Compound, Symmetry, lab value, Method, Remark, Result
cubic CaTiO3, Pm-3m, "CaTiO3 (Pnma): electronic permittivity 6 (300 K), refractive index 2.35 (at 589 nm); CaTiO3 (perovskite, orthorhombic, Pnma): size of the birefringence 0.002 (single crystal, at 589 nm)", r²SCAN, has imaginary modes, "optical dielectric constant 5.58; refractive index n 2.36; double refraction 0.000; reflectance in the transparent region below the gap 0.164; clamped-ion polarisability 8.25 Å³ per formula unit; ωLO,max 844 1/cm"
barium calcium oxide BaCa₂O₃, P-3m1, -, HSE06, -, optical dielectric constant 3.56; refractive index n 1.89; double refraction 0.000; reflectance in the transparent region below the gap 0.094; clamped-ion polarisability 10.6 Å³ per formula unit
Hg₂GeSe₄, I-4, -, HSE06, -, optical dielectric constant 8.50; refractive index n 2.92; double refraction 0.090; reflectance in the transparent region below the gap 0.239; clamped-ion polarisability 31.5 Å³ per formula unit
orthorhombic GeS, Pnma, "electronic permittivity 14.8 (along c), refractive index 3.267 (at 589 nm)", r²SCAN and r²SCAN+rVV10, -, optical dielectric constant 10.6; ionic part of the relative permittivity 7.33; refractive index n 3.26; double refraction 0.127; reflectance in the transparent region below the gap 0.282; clamped-ion polarisability 7.67 Å³ per formula unit
perovskite LaInO₃, -, -, HSE06, -, optical dielectric constant 4.22; refractive index n 2.05; double refraction 0.032; reflectance in the transparent region below the gap 0.119; clamped-ion polarisability 8.70 Å³ per formula unit
cesium gold sulfide CsAu₃S₂, P-3m1, -, HSE06, -, optical dielectric constant 5.19; refractive index n 2.28; double refraction 0.360; reflectance in the transparent region below the gap 0.152; clamped-ion polarisability 23.2 Å³ per formula unit
magnesium molybdenum oxide Mg₃MoO₆, R3, -, HSE06, -, optical dielectric constant 3.99; refractive index n 2.00; double refraction 0.025; reflectance in the transparent region below the gap 0.111; clamped-ion polarisability 12.5 Å³ per formula unit
barium copper indium fluoride BaCuInF₇, C2/c, -, r²SCAN and HSE06, -, optical dielectric constant 2.34; ionic part of the relative permittivity 6.31; refractive index n 1.53; double refraction 0.064; reflectance in the transparent region below the gap 0.044; clamped-ion polarisability 10.5 Å³ per formula unit
BaMn₂(PO₄)₂, R-3, -, HSE06, -, optical dielectric constant 3.01; refractive index n 1.74; double refraction 0.034; reflectance in the transparent region below the gap 0.072; clamped-ion polarisability 15.8 Å³ per formula unit
InGeNbO₆, P4₂nm, -, r²SCAN, -, optical dielectric constant 4.85; ionic part of the relative permittivity 17.4; refractive index n 2.20; double refraction 0.089; reflectance in the transparent region below the gap 0.141; clamped-ion polarisability 13.6 Å³ per formula unit
K2Mn(SO4)2·2H2O, P-1, -, r²SCAN+U and HSE06, -, optical dielectric constant 2.33; ionic part of the relative permittivity 3.85; refractive index n 1.53; double refraction 0.046; reflectance in the transparent region below the gap 0.044; clamped-ion polarisability 16.5 Å³ per formula unit
CrVO4-type TlPO₄, -, -, r²SCAN, -, "optical dielectric constant 3.66; refractive index n 1.91; double refraction 0.073; reflectance in the transparent region below the gap 0.098; clamped-ion polarisability 8.84 Å³ per formula unit; ωLO,max 1139 1/cm"
lanthanum zinc titanium oxide La₂ZnTi₃O₁₀, I-4m2, -, HSE06, -, optical dielectric constant 4.77; refractive index n 2.18; double refraction 0.047; reflectance in the transparent region below the gap 0.138; clamped-ion polarisability 26.2 Å³ per formula unit
CsUO₃Cl, P2₁/m, -, HSE06, -, optical dielectric constant 3.03; refractive index n 1.74; double refraction 0.178; reflectance in the transparent region below the gap 0.073; clamped-ion polarisability 13.4 Å³ per formula unit
monoclinic LiVO₃, -, -, r²SCAN, has imaginary modes, "optical dielectric constant 3.66; refractive index n 1.91; double refraction 0.193; reflectance in the transparent region below the gap 0.098; clamped-ion polarisability 6.51 Å³ per formula unit; ωLO,max 1042 1/cm"
WSe₆ICl₆, P-1, -, HSE06, -, optical dielectric constant 5.55; refractive index n 2.36; double refraction 0.412; reflectance in the transparent region below the gap 0.163; clamped-ion polarisability 56.0 Å³ per formula unit
calcium yttrium fluoride CaY₂F₈, Fmm2, -, r²SCAN, -, optical dielectric constant 2.23; ionic part of the relative permittivity 6.03; refractive index n 1.49; double refraction 0.030; reflectance in the transparent region below the gap 0.039; clamped-ion polarisability 11.1 Å³ per formula unit
lithium tantalum oxide Li₃TaO₄, C2/m, -, HSE06, -, optical dielectric constant 3.57; refractive index n 1.89; double refraction 0.258; reflectance in the transparent region below the gap 0.095; clamped-ion polarisability 8.22 Å³ per formula unit
elpasolite Rb₂NaCrF₆, -, -, r²SCAN+U and HSE06, -, optical dielectric constant 2.14; ionic part of the relative permittivity 3.46; refractive index n 1.46; double refraction 0.000; reflectance in the transparent region below the gap 0.035; clamped-ion polarisability 9.74 Å³ per formula unit
NbSbO4, Pnna, "NbSbO4 (stibiocolumbite, Pna21): refractive index 2.3977 (single crystal, at 589 nm, least principal value)", HSE06, -, optical dielectric constant 5.13; refractive index n 2.27; double refraction 0.054; reflectance in the transparent region below the gap 0.150; clamped-ion polarisability 11.5 Å³ per formula unit
silver iridium fluoride AgIrF₇, Pnma, -, HSE06, -, optical dielectric constant 3.18; refractive index n 1.78; double refraction 0.338; reflectance in the transparent region below the gap 0.079; clamped-ion polarisability 14.6 Å³ per formula unit
calcium aluminum oxide CaAl₁₂O₁₉, P6₃mc, "CaAl12O19 (P63/mmc): refractive index 1.7 (single crystal, approximate, 1-2% Nd)", HSE06, -, optical dielectric constant 3.04; refractive index n 1.74; double refraction 0.006; reflectance in the transparent region below the gap 0.073; clamped-ion polarisability 28.3 Å³ per formula unit
sodium barium iron fluoride NaBaFe₂F₉, P2₁/c, -, r²SCAN+U and HSE06, -, optical dielectric constant 2.36; ionic part of the relative permittivity 9.29; refractive index n 1.54; double refraction 0.015; reflectance in the transparent region below the gap 0.045; clamped-ion polarisability 13.0 Å³ per formula unit
Cs₂CdCr₄O₁₄·2H₂O, P-1, -, HSE06, -, optical dielectric constant 2.82; refractive index n 1.68; double refraction 0.085; reflectance in the transparent region below the gap 0.064; clamped-ion polarisability 38.1 Å³ per formula unit